First-principles data

Compound; Symmetry; System; Theory; Remark; Calculated band gap [eV]; experiment
Na2MgC2O6; R-3; -; DFT-LDA; -; 4.36; -
ordered GaP0.5Sb0.5; P3m1, #156; P3m1 site ordering, fraction of unlike pairs = 12%; HISS+SOC; doubtful: so small a gap may close between the k-points; 0.09; -
InGaAl4As4P2; Cm, #8; fixed InGaAl4Sb4P2 cell; HSE06 hybrid DFT; -; 1.02; -
InSeO3H; P-1, #2; -; HSE06 hybrid DFT; -; 3.56; -
Ir3AgCu4 intermetallic; Pmm2, #25; -; DFT-LDA; -; 0.00; -
Ruddlesden-Popper Sr2TiO4; -; -; B3PW91; -; 3.79; band gap = 3.25 eV (powder, photoelectrochemical photocurrent spectrum)
Pb5CdSeTe5; P3m1, #156; -2.4% biaxial strain parallel to (0001), zero out-of-plane strain; GGA-PBEsol; -; 0.28; -
NaIn2Br3; C2/m; C2 order with 50% unlike pairs; HSE06 hybrid DFT; -; 2.62; -
tin carbide (Sn7C3); Cm, #8; -; r2SCAN meta-GGA; -; 0.00; -
lead cadmium tin selenide (Pb2CdSnSe4); R-3m, #166; -; HSE06 hybrid DFT; -; 0.60; -
UAsTe; I4/mmm; -; HSE03; -; 0.00; band gap = 0 eV (UGeTe type, metallic, no gap)
tetragonal PbO; -; -2% uniaxial strain parallel to [100]; r²SCAN+rVV10; -; 1.48; unstrained PbO (litharge (α, tetragonal), P4/nmm): band gap = 1.9 eV
Pb3Sb2O8; C2/m, #12; -; DD-PBE0; -; 3.16; -
barium magnesium tin silicide (Ba2Mg6SnSi2); Cm, #8; -; v2-sregTM; -; 0.00; -
niobium tin platinum telluride (NbSnPtTe6); R3, #146; +2% biaxial strain parallel to (0001), zero out-of-plane strain; HISS; -; 0.00; -
ZrTi3Si3Ge; Pm; +1.8% shear strain between [100] and [010]; r2SCAN meta-GGA; -; 0.00; -
AsCl3; R-3, #148; pressure: 4 GPa; DSH; -; 5.30; -
Ti4NbW3Cu4 intermetallic; P-1, #2; -; r²SCAN+SOC; -; 0.00; -
LiMgSeH; R-3m, #166; -; HSE06 hybrid DFT; -; 3.69; -
magnesium lanthanum cobalt oxide (MgLa2CoO6); R-3, #148; -0.8% uniaxial strain parallel to [0001]; PBEsol+DMFT; -; 0.55; -
Ga6As3P2Sb; Cm, #8; -; GGA-PBEsol; doubtful: the gap is so narrow that the bands may be crossed or inverted; 0.11; -
SrCaAg2F8; I422; -; HSE06 hybrid DFT; doubtful: a missing or small moment may come from starting with too little spin, or none; 0.00; -
C10H4F2O2S; Pnma, #62; -; rVV10; -; 3.15; -
NaAgC2N2; R-3m, #166; -; r2SCAN meta-GGA; -; 2.75; -